Simulation summary

trigonal ordered Mg0.5Zn0.5O (P3m1)
functional: HSE06@PBE
calculated Eg^dir: 3.491 eV
measured: Mg0.5Zn0.5O (alloy, P63mc): band gap 4.5 eV (film)

tetragonal BiOI (P4/nmm)
functional: LDA (VWN)+SOC
calculated Eg^dir: 1.289 eV
measured: smallest direct gap 1.94 eV (298 K, optical absorption)